1. HfSn2 in P6222: r2SCAN volume 22.3 Å³/atom
2. CaNiN in P42/mmc: r2SCAN volume 14.6 Å³/atom [experiment: volume = 14.98 Å³/atom (diffraction)]
3. K2SbH in I4mm: r2SCAN+rVV10 volume 35.9 Å³/atom
4. MgZnO2 in I41/amd: r2SCAN+rVV10 volume 9.4 Å³/atom
5. TiSe3 in Pcca: rev-vdW-DF2 volume 22.0 Å³/atom
6. Mg14Sb9 in R-3m: r2SCAN+rVV10 volume 31.0 Å³/atom
7. SrAg4PdAl4Si4O18 in I41/amd: r2SCAN volume 17.7 Å³/atom
8. RbReF6 in R-3: r2SCAN volume 16.0 Å³/atom
9. aluminum molybdate in R-3c: r2SCAN volume 16.1 Å³/atom
10. NaBaSb in P-62m: r2SCAN volume 35.5 Å³/atom
11. Pd6Si2As in P-62m: r2SCAN volume 14.6 Å³/atom
12. Mg4W3Mo2N10H2 in P63/mmc: r2SCAN+rVV10 volume 9.2 Å³/atom
13. Hf2Ti9SbO24 in P2: HSE06 volume 10.7 Å³/atom
14. KAlGeO4 in P21: r2SCAN volume 15.1 Å³/atom
15. Mo3SiB2 in I-4m2, spin-restricted: r2SCAN volume 11.5 Å³/atom
16. NdAc3Fe2Ga2O12 in R32: HSE06 volume 12.2 Å³/atom
17. bismuth arsenate in P21/m: r2SCAN+D4 volume 14.6 Å³/atom [experiment: BiAsO4 (P21/c): volume = 13.35 Å³/atom (diffraction)]
18. Zr6Pb3C4 in P-6m2: PBEsol volume 17.4 Å³/atom
19. Na3Sc7Zr3S15 in Cm: r2SCAN volume 20.6 Å³/atom
20. NaLiBi2O6 in R3: HSE06 volume 14.0 Å³/atom
21. ScHf3C4 in Pm-3m: PBEsol volume 12.2 Å³/atom
22. Ba3Ge2N4 in C2/m: r2SCAN volume 19.6 Å³/atom
23. Sr20O8(AsO3)5(AsO4)3 in P1: HSEsol volume 16.8 Å³/atom
24. Ca7Ge2S6 in R-3m: r2SCAN+rVV10 volume 23.0 Å³/atom
25. Ti8Fe8Co15 in F-43m: r2SCAN volume 12.6 Å³/atom
26. Ca6CoFe(SeO3)8 in I-4: r2SCAN+U volume 16.2 Å³/atom
27. Zr3Ge2As in I-4m2: r2SCAN volume 19.3 Å³/atom
28. TaMn6Si6 in P6/mmm: r2SCAN volume 12.6 Å³/atom
29. NaCaHO in P21/m: r2SCAN+rVV10 volume 13.6 Å³/atom
30. cobalt aluminide in P213, spin-restricted: r2SCAN volume 11.8 Å³/atom
31. NaSr2Zr2Zn8 in R3m: r2SCAN+rVV10 volume 22.6 Å³/atom
32. Zn2Ge3O8 in P-3: r2SCAN volume 9.7 Å³/atom [experiment: Zn2Ge3O8 (P4332): volume = 10.65 Å³/atom (diffraction)]